DFT results

formula, space group, system, theory, volume [Å³/atom], observed
monoclinic TiO, C2/m, -, PET-OMat-S (machine-learned potential), 10.9, volume = 10.80 Å³/atom (diffraction)
VTa₃S₁₀, Pmm2, at 3 GPa, PBE, 21.4, -